Task: estimate the r²SCAN result for an Al-on-In substitution in In2GaAsSb2 (I-4m2) (1 of 10 replaced).
Answer: a-axis lattice constant 4.405 Å, c 18.83 Å, average distance from the dopant site to its 4 nearest neighbors 2.591 Å and relative change in mean atomic volume -1.359 %

Q: What does LDA give for WMo2Te6 (P-6m2)?
A: The calculated maximum bandgap in the neighbourhood of the Fermi energy is 0.826 eV and the calculated HOMO-LUMO gap is 0.826 eV.

Q: What does r²SCAN give for Ta2O5 (Pbam)?
A: The cell volume per atom is 17.3 Å³ per atom.
Measurements on Ta2O5 (Pmmm) find a volume of 12.73 Å³/atom (diffraction).

Task: estimate the HSE06+D3 result for a 2D slab of PbZnTe2 (R3m) (layer count 2) (remark: doubtful).
Answer: electron affinity 4.14 eV

Task: estimate the HSE result for the (11-20) surface of ordered Mg1.5Zn1.5La (R3m) (film 5.0 angstroms in thickness).
Answer: WF 3.33 eV

Q: What does r²SCAN give for ZrNb4Mn5 (P4/mmm)?
A: The bulk modulus K is 214 GPa.

Q: What does HSE12+SOC give for the (110) surface of HfZrMoZn (P4mm) (film 7.1 angstroms in thickness)?
A: The WF is 4.29 eV.

Q: What does MACE-MPA-0 (machine-learned potential) give for RhCu4Zn5 (P4/mmm)?
A: The lowest q = 0 optical phonon frequency ν_opt (minus sign if imaginary) is 63.37 cm⁻¹.